Calculated properties

| compound | space group | method | atomic volume [A^3/atom] | observed |
|---|---|---|---|---|
| orthorhombic ordered TiNiGe0.5Si0.5 | Pmn2_1, no. 31 | DFT-LDA | 12.8 | - |
| tetragonal GeO2 | I4_1/amd, no. 141 | rigid-ion Morse (force field) | 10.2 | GeO2 (P42/mnm): volume = 9.20 Å³/atom (diffraction) |
| trigonal PtAs2 | P-3m1, no. 164 | DFT (PBE) | 19.0 | PtAs2 (Pa-3): volume = 17.71 Å³/atom (diffraction) |
| orthorhombic Cu3Zn | Pmmm, no. 47 | MACE-MPA-0 (machine-learned potential) | 12.5 | - |